Formula  Space group  Theory  Result  observed
Ir2Cr3KS8  C2/m, monoclinic  hybrid DFT (HSE06)  calculated least direct gap 1.43 eV  -
Ca2Cs3F7  P4/mmm, tetragonal  hybrid DFT (HSE06)  calculated least direct gap 8.49 eV  -
YInN2  P3m1  hybrid DFT (HSE06)  calculated least direct gap 1.92 eV; calculated band gap with spin-orbit coupling 1.90 eV  -
CdS2  P-42_1m, tetragonal  DFT (r2SCAN)  calculated least direct gap 2.05 eV  -
Rb2TeBrClF4  P-1, triclinic  hybrid DFT (HSE06)  calculated least direct gap 4.79 eV; calculated band gap with spin-orbit coupling 4.64 eV  -
ScLiTe2  R-3m, rhombohedral  hybrid DFT (HSE06)  calculated least direct gap 2.07 eV  -
BeNiO3  R-3  hybrid DFT (HSE06)  calculated least direct gap 3.12 eV  -
double perovskite barium calcium tungstate  Fm-3m, cubic  hybrid DFT (HSE06)  calculated least direct gap 4.37 eV; density 6.67 g/cm³; energy above competing phases -62 meV/atom  Ba2CaWO6 (I4/m): band gap 3.6 eV (powder, diffuse reflectance)